Simulation summary

- Pd₂PSb₂Cl (P2₁): PET-OMat-S (machine-learned potential) cell volume per atom 21.1 Å³ per atom
- ScTeCl, free-standing 2D crystal, uniaxially strained by +2% along a shortest lattice vector, transverse dimensions unchanged: HSEsol valence band maximum below the vacuum level 7.57 eV
- In₄AlPAs₄ (Cm): PET-OMAD-S (machine-learned potential) isotropic shear modulus μ (Hill approximation) 27.00 GPa, polycrystalline Young's modulus (Hill) 70.15 GPa, ν_VRH 0.299, hardness (Vickers, empirical estimate) 4.078 GPa, aggregate compressional wave velocity VP 4.284 km/s, transverse sound velocity vt of the polycrystalline aggregate 2.294 km/s
- NaZn₂Ge₂ (I4/mmm), under uniaxial strain of +2% in the [001] direction: MACE-MPA-0 (machine-learned potential) ΔE vs. the undeformed cell 1.316 meV atom⁻¹, σ (uniaxial, tension positive) 1.056 GPa
- Mg2Cd2SSeTe2 (Pmm2), +1% biaxial strain in the (001) plane, other dimensions held: HSE06@PBE computed minimum direct band gap 1.837 eV
- RhPd (R-3m), +2.25% biaxial strain in the (0001) plane, other dimensions held: DFT-PBEsol (remark: doubtful) ΔE vs. the undeformed cell 23.12 meV atom⁻¹
- Sc6C5N (C2/m): DFT-r2SCAN N(E) within ~0.4 eV of EF 0.589 states/eV per atom
- GeTiO₄ (P6₃): SCAN (remark: doubtful) harmonic mean of the directional hole effective masses 2.946 mₑ
- Rb2KNbO8 (I-42m): DFT-PBEsol incompressibility 32 GPa
- 1T-HfSe₂ (P3̄m1), -0.75% equibiaxial strain in (0001): SevenNet-0+D3(BJ) (machine-learned potential) lowest zone-center optical phonon frequency (negative if imaginary) 103.8 cm⁻¹
- RbBiRu2O6 (P4/mmm), on the lattice of KBiRu2O6: DFT-r2SCAN average nearest-neighbor distance 2.098 Å, mean Rb-site bond distance (CN = 12) 2.908 Å
- MnVO3 (R-3): DFT-PBE (remark: doubtful) N(E) within ~0.2 eV of EF 0.388 states/eV per atom, spin polarization near the Fermi level -90.04 %
- CaPbHf₂O₆ (P4/mmm): DFT-r2SCAN electron effective mass 0.70 mₑ
- TiMo₃S₆Se₂, free-standing 2D crystal, in-plane εxx = εyy = +3%: MS2 (remark: doubtful) valence band maximum below the vacuum level 6.05 eV
- AlPO4 (I-4), +2% biaxial strain in the (001) plane, other dimensions held: DFT-r2SCAN lowest zone-center optical phonon frequency (negative if imaginary) 110.2 cm⁻¹, mean clamped-ion dielectric constant 2.053, directionally averaged long-wavelength refractive index 1.433, refractive index difference ne − no 0.000; vs lab value: unstrained AlPO4 (P3221): electronic permittivity = 2.35 (along c, optical value quoted from Weber's handbook); unstrained AlPO4 (berlinite): refractive index = 1.529 (at 589 nm, single tabulated index)
- Zn₄S₂SeTe (Pmm2), -3% equibiaxial strain in (010): DFT-PBEsol harmonic mean of the directional hole effective masses 0.278 mₑ, ΔE vs. the undeformed cell 16.11 meV atom⁻¹, mean in-plane stress σ∥ (positive = tensile) -3.817 GPa
- PbSi₅C₄Ge₂ (P3m1): SevenNet-0 (machine-learned potential) elastic tensor component C11 122.0 GPa, elastic tensor component C12 50.96 GPa, elastic tensor component C13 53.47 GPa, elastic tensor component C33 62.65 GPa, elastic tensor component C44 -50.10 GPa
- AlCu (Pm3̄m): DFT-PBEsol (remark: doubtful: it includes the strain energy of another functional's geometry) structural energy difference relative to the C2/m form 67.90 meV atom⁻¹
- InCrO₃ (R3c), +2% equibiaxial strain in (101̄0): DFT-HSE06 maximum site-projected spin moment 2.902 Bohr magnetons; vs lab value: unstrained InCrO3 (Pnma): ordered moment = 2.5 μB (for Cr, 1.5 K, neutron powder diffraction)
- In₂B₂N₃As (Cm), at a pressure of 2.5 GPa: DFT-PBE cell parameter a 12.09 Å, b lattice parameter 3.332 Å, lattice constant c 5.570 Å, ρ 6.015 g/cc, average nearest-neighbor distance 1.750 Å, d_min(As–first shell) 2.126 Å
- BeLa₂P₂Te (P6̄m2): GW (G₀W₀@PBE) computed bandgap 2.19 eV
- Ti₂N₂FBr, free-standing 2D crystal, in-plane εxx = εyy = +1.5%: DFT-HSE06 computed minimum direct band gap 1.576 eV
- Li (Fm3̄m): MACE-MPA-0 (machine-learned potential) energy relative to the body-centred cubic (bcc) structure 5.62 meV atom⁻¹
- Hf₂Nb₃CN₄ (Cm), applied [001]–[010] shear of +1.5%: DFT-PBEsol N(E) within ~0.2 eV of EF 0.361 states/eV per atom, ΔE vs. the undeformed cell 1.673 meV atom⁻¹, shearing stress 3.216 GPa
- NbTe₂ (Pa3̄): PBE+D3(BJ) E_form -0.04 eV atom⁻¹
- RuCo₂Ni₂Si₁₀ (R3m), +1.2% equibiaxial strain in (0001): DFT-r2SCAN N(E) within ~0.4 eV of EF 0.276 states/eV per atom
- MgCdCu₂O₄ (Pm): DFT-PBE E_form -1.06 eV atom⁻¹
- GaAsP₂, free-standing 2D crystal: WC (remark: doubtful) valence band maximum below the vacuum level 5.48 eV
- BaTi₃O₆ (P4/mmm): DFT-PBE (remark: doubtful) N(E) within ~0.2 eV of EF 0.514 states/eV per atom, spin polarization near the Fermi level 72.46 %, maximum site-projected spin moment 1.440 Bohr magnetons
- In2GaP3 (Cm), Cm order: DFT-PBE (remark: doubtful: it includes the strain energy of another functional's geometry) E − E(Imm2 ordering) 7.622 meV atom⁻¹
- HfZrVN3 (P3m1), +2.25% shear strain between [11-20] and [0001]: DFT-PBE (remark: doubtful) N(E) within ~0.2 eV of EF 0.518 states/eV per atom, ΔE vs. the undeformed cell 3.152 meV atom⁻¹, shearing stress 4.112 GPa
- Hf4SO7 (P1), -2% uniaxial strain along [010]: DFT (LDA) longest center-to-vertex distance in the Hf coordination polyhedron 2.410 Å, average lateral strain 0.690 %